DFT results

Calculations on trigonal Tc2CoO8 [P-3m1, trigonal] with r2SCAN+U+rVV10 shifted to the HSE06 gap yield a n_⊥c (λ = 589 nm) of 2.31 and an index of refraction along c at a wavelength of 589 nm of 2.25.
Calculations on monoclinic HgY2O4 [C2/m, monoclinic] with r²SCAN yield a calculated minimum direct band gap of 2.83 eV and a calculated band gap with SOC of 2.77 eV.
With r²SCAN, we obtain for monoclinic Y5Si4 [P21/c, monoclinic] a net magnetization of 0.1 μB per atom.
With r2SCAN+U, we obtain for monoclinic NpYBa2O6 [C2/m, monoclinic] a barium electric field gradient (V_zz) of -6.04 ×10²¹ V/m², an EFG asymmetry (Ba) of 0.63, a modulus of the barium nuclear quadrupole coupling e²Qq/h of 34.5 MHz, a highest nuclear quadrupole resonance frequency of barium of 18.3 MHz, an yttrium electric field gradient (V_zz) of -1.62 ×10²¹ V/m² and an EFG asymmetry (Y) of 0.25.
Calculations on cubic ErKFr2Cl6 [Fm-3m, cubic] with r2SCAN+rVV10 yield an electron effective mass for density of states calculations of 0.38 m_e, an electron effective density of states (Nc) at 300 K of 5.9e+18 per cm³, a spacing of the two lowest CBs of 0.15 eV, a hole effective mass m_p* of 3.2 m_e, a m_h* (DOS) of 11 m_e and a N_v at 300 K of 9.4e+20 per cm³.
With r²SCAN, we obtain for tetragonal Cu3Pt4Mn [I4/mmm, tetragonal] a d ln M/d ln V of 0.48 and a bulk modulus −V(∂P/∂V) of 202 GPa.
With r²SCAN, we obtain for triclinic Zr3La4O12 [P-1, triclinic] a mean Bader charge on lanthanum atoms of 2.14 e, a mean Bader charge on zirconium atoms of 2.65 e and a mean Bader charge on oxygen atoms of -1.37 e.
With r²SCAN, we obtain for cubic PtFe7 [Im-3m, cubic] a shear modulus of elasticity of 82.8 GPa, a Young modulus of 218 GPa, a Poisson's ratio (μ) of 0.31, a volumetric mass density of 9.84 g/cm3, a bulk modulus −V(∂P/∂V) of 196 GPa and a universal anisotropy index A^U of 0.49.
With r²SCAN, we obtain for orthorhombic Zn6La5Ca [Cmmm, orthorhombic] a Ca 3d contribution to N(E_F) in states per eV per Ca atom of 0.50, a La 5d contribution to N(E_F) in states per eV per La atom of 1.40, a La 4f contribution to N(E_F) in states per eV per La atom of 0.15 and a Zn 3d contribution to N(E_F) in states per eV per Zn atom of 0.016.
Calculations on Li5SbS3I2 [Pnnm] with r²SCAN yield a cell volume per atom of 24 Å³ per atom. In the lab, it shows a volume of 24.13 Å³/atom (diffraction).
With r2SCAN+rVV10, we obtain for orthorhombic Bi3AgBa2 [Pmm2, orthorhombic] an unscreened Drude plasma frequency ħω_p of 2.50 eV, a minimum Drude plasma frequency over polarization directions of 2.10 eV, a lowest plasmon excitation energy of 9.99 eV, an opaque-surface solar absorptance α_sol of 55 %, a light transmittance τ_v of a 10 nm layer of 28 % and an energy width ΔE of the hyperbolic window of 0.29 eV.
Calculations on orthorhombic Zn2PtPdLa [Imm2, orthorhombic] with r²SCAN yield a ΔH_f of -0.7 eV atom⁻¹.